Simulation summary

Compound  Symmetry  System  Theory  Remark  Result  measured
trisodium oxybromide  Pm-3m, No. 221  -  PW91  -  conduction-band effective mass 0.32 m_0  -
Ge3Si(11-20) surface  P3m1, No. 156  6.0 Å film with H-terminated surfaces  MACE-MPA-0 (machine-learned potential)  -  surface energy referenced to the bulk and molecular H2 0.261 J/m²  -
CuPt-ordered InGaAs2(11-20) surface  -  t_film = 10.6 Å  r²SCAN  -  theoretical E_gap 1.0 eV  bulk Ga0.5In0.5As (alloy, F-43m): band gap = 0.75 eV
In3Al3P3Sb2As  P31m  (10-10) surface, 6.3 Å film  r²SCAN  -  conduction band minimum below the vacuum level 4.5 eV  -
Al3GaC2O2  Pm, No. 6  -  PBE+D3(BJ)  -  theoretical E_gap 0.0 eV  -
indium(II) sulfide  P63/mmc, No. 194  -  PBE+D3(BJ)  -  reciprocal of the direction-averaged inverse hole effective mass 0.261 m_0  -
rock-salt rubidium fluoride(001) surface  -  t_film = 8.6 Å  GGA-PBE  -  surface energy σ 0.1 J/m²  -
HfTiSi3Ge  Cm, No. 8  magnesium on the titanium site (Mg_{Ti}) (site 1 of 2), 1 of 4 replaced  optB88-vdW  doubtful: it includes the strain energy of another functional's geometry  ΔE_sub 2.5 eV  -
Pt2GeSi(010) surface  P21/m, No. 11  t_film = 5.5 Å  MACE-MPA-0 (machine-learned potential)  -  surface energy σ 1.2 J/m²  -
tin antimonide(110) surface  P4/mmm, No. 123  t_film = 8.7 Å  GGA-PBE  -  work function Φ 4.0 eV  -
ZrMoN2  P-6m2  neutral C interstitial, 32-atom cell, from the pure elements  GGA-PBE  -  formation enthalpy 1.5 eV  -
PdNiAl3  P3m1  -  GGA-PBE  -  DOS within ~0.2 eV of E_F 0.244 states/eV per atom  -
orthorhombic silver indium disulfide(100) surface  -  t_film = 10.5 Å  r²SCAN+rVV10  -  theoretical E_gap 1.2 eV  bulk AgInS2 (Pna21): band gap = 1.98 eV (300 K, polarized electroreflectance)
B1 baria(001) surface  -  t_film = 11.0 Å  SCAN  doubtful: it includes the strain energy of another functional's geometry  surface energy σ 0.4 J/m²  -
Hf6C5  C2/m, No. 12  neutral hydrogen interstitial defect (H_{i}), cell size N_atoms = 33  r²SCAN  -  maximum host-atom displacement 0.024 Å  -
tetragonal germanium monoarsenide  -  neutral germanium self-interstitial (Ge_{i}), 32-atom host supercell, As-rich regime  GGA-PBE  -  formation enthalpy 2.1 eV  -